DFT results

formula, space group, system, theory, remark, highest phonon wavenumber at q = 0 (without LO–TO splitting) [cm^-1], measured
PtPdPb4, P4/mmm, -, HSE, without LO-TO splitting, 116, -
WGeSi, F222, -, SevenNet-l3i5 (machine-learned potential), doubtful: it relaxed to a cell whose proportions differ from the given one's by over 8%; without LO-TO splitting, 359, -
A15 Nb3Rh, -, -1% biaxial strain in the (111) plane, HSE, without LO-TO splitting, 332, -
NbTiGeSi3, C2, -, GGA-PBEsol, without LO-TO splitting, 402, -
scheelite-type ZrGeO4, -, -1.5% biaxial strain in the (001) plane, GGA-PBEsol, without LO-TO splitting, 789, "unstrained ZrGeO4 (I41/a): highest zone-centre phonon = 802 cm⁻¹ (powder, Raman spectroscopy)"
Al3PAsSb, C222, -3% uniaxial strain along [010], GGA-PBEsol, without LO-TO splitting, 395, -
Sc2In2AlN5, R-3m, -, HSE, without LO-TO splitting, 700, -
NbHf3C4, Pmmm, -, MACE-MPA-0 (machine-learned potential), without LO-TO splitting, 672, -
Ni2SiO4 spinel, -, -1.5% biaxial strain in the (111) plane, PET-OMat-S (machine-learned potential), without LO-TO splitting, 824, unstrained Ni2SiO4 (Fd-3m): highest zone-centre phonon = 848 cm⁻¹ (Raman)
B1 MgSe, -, -3% uniaxial strain along [111], LDA, without LO-TO splitting, 211, -
CdMg3SeTe3, Amm2, -, GGA-PBEsol, without LO-TO splitting, 285, -
MoWSe6, P4/n, -, HSE, without LO-TO splitting, 405, -
Pd2PtCu, P4/mmm, -, GGA-PBEsol, without LO-TO splitting, 237, -
Sc3AgGa2, P4/mmm, -, optPBE-vdW, without LO-TO splitting, 211, -
In2AlN3, Cmc21, -, GGA-PBEsol, without LO-TO splitting, 679, -
Ta3ZrW2, P4/mmm, "+3% uniaxial strain along [001], other dimensions held", r²SCAN, without LO-TO splitting, 181, -